Calculated properties

Q: What does PBEsol give for a neutral Au vacancy in Y2AuZn in P4/mmm (32-atom cell, from the pure elements)?
A: The formation energy is 2.18 eV.

Q: What does PET-MAD-S 1.6 (machine-learned potential) give for Ru4Si3Ge3 in C222?
A: The volume is 14.6 Å³ per atom.

Q: What does rVV10 give for a sheet of VTe5 in Cmcm (2 layers) (remark: doubtful: the k-mesh, or the interpolation on it, may be too coarse)?
A: The work function is 4.64 eV.

Task: estimate the PBEsol result for Ag2SnS2Te(100) surface in Cmc21 (12.3 Å slab).
Answer: ionization potential 5.27 eV

Task: estimate the LDA result for rock salt strontium sulphide (remark: doubtful: it includes the strain energy of another functional's geometry).
Answer: formation energy -2.30 eV per atom
In the lab, SrS (Fm-3m) shows a formation enthalpy of -473 kJ/mol (298 K, thermochemical tables).

Task: estimate the r²SCAN result for TiCo2Ge(110) surface in Fm-3m (8.2 Å slab).
Answer: theoretical band gap 0.00 eV

Task: estimate the PET-MAD-S 1.6 (machine-learned potential) result for Ru3ZnSi2(101) surface in P4/mmm (11.1 Å slab).
Answer: surface energy 2.58 J/m²

Task: estimate the r²SCAN result for Tl2VCl5F in I4mm.
Answer: density 4.800 g/cm³, mean distance to the nearest neighbour 2.436 Å, lattice constant a 7.091 Å, lattice constant c 9.025 Å, mean distance from F to its nearest neighbour 1.778 Å and mean distance from Cl to its nearest neighbour 2.328 Å